CuAl3P2Se2 [Pmc21] was studied in HSE06, where its mean atomic volume equals 21.2 Å³/atom.
Within r2SCAN, MnTh2N3 [Immm] is found to have a mean atomic volume of 14.4 Å³/atom.
Within r2SCAN, Co2Si [I4/mcm] is found to have a mean atomic volume of 11.0 Å³/atom. As measured, Co2Si (Pnma) has a volume of 10.89 Å³/atom (diffraction).
Within r2SCAN+rVV10, Ag (metallic silver) [P-3m1] is found to have a mean atomic volume of 17.7 Å³/atom. In experiments on Ag (Fm-3m), the volume is 16.87 Å³/atom (diffraction).
Sc2AuIn [P4/mmm] was studied in r2SCAN, where its mean atomic volume equals 20.9 Å³/atom.
Within r2SCAN, La7Pt20B8 [I4/mmm] is found to have a mean atomic volume of 16.7 Å³/atom.
Within r2SCANh, Cu16Mg7PtSi8Se24S8 [Cm] is found to have a mean atomic volume of 21.0 Å³/atom.
CsKAl6O4N4 [C222] was studied in r2SCAN+rVV10, where its mean atomic volume equals 12.3 Å³/atom.
Within r2SCAN+rVV10, Ba4NbBi4 [P42/nmc] is found to have a mean atomic volume of 42.2 Å³/atom.
Within PBEsol, Al4GeP3 [P-4m2] is found to have a mean atomic volume of 21.2 Å³/atom.
Rb7CuPu8Cl48 [P3] was studied in r2SCAN+U, where its mean atomic volume equals 33.3 Å³/atom.
Cr3Si-type Zr3Hg was studied in r2SCAN, where its mean atomic volume equals 21.8 Å³/atom. Measurements on it find a volume of 21.48 Å³/atom (diffraction).
In8Ga23IrO48 [P1] was studied in HSE06, where its mean atomic volume equals 11.4 Å³/atom.
RbDySe2 [R-3m] was studied in r2SCAN+rVV10, where its mean atomic volume equals 30.0 Å³/atom.
alpha-dialuminum trisulfide was studied in HSEsol, where its mean atomic volume equals 21.2 Å³/atom.
SnTeO4F2 [P-421m] (treated as non-magnetic) was studied in r2SCAN+rVV10, where its mean atomic volume equals 12.3 Å³/atom.
Within r2SCAN+U+rVV10, Ag15Co15In2Sb2O38 [P3] is found to have a mean atomic volume of 11.4 Å³/atom.
Na3B4C32 [P2/m] was studied in r2SCAN, where its mean atomic volume equals 11.6 Å³/atom.
Within r2SCAN, Hf2TaGe2 [P4/mbm] is found to have a mean atomic volume of 17.9 Å³/atom.
Within r2SCAN, Na2BiNbO6 [R-3] is found to have a mean atomic volume of 13.5 Å³/atom.
Within r2SCAN+rVV10, GdCu16Cd8Sn7Te23S8I [P1] is found to have a mean atomic volume of 27.4 Å³/atom.
Within r2SCAN+U, Ba3ZnV4(PO4)8 [P1] is found to have a mean atomic volume of 13.5 Å³/atom.
CaDy2Se4 [P2/m] was studied in r2SCAN+rVV10, where its mean atomic volume equals 27.9 Å³/atom.
PdAu3Re4N8 [P63/mmc] was studied in r2SCAN, where its mean atomic volume equals 11.6 Å³/atom.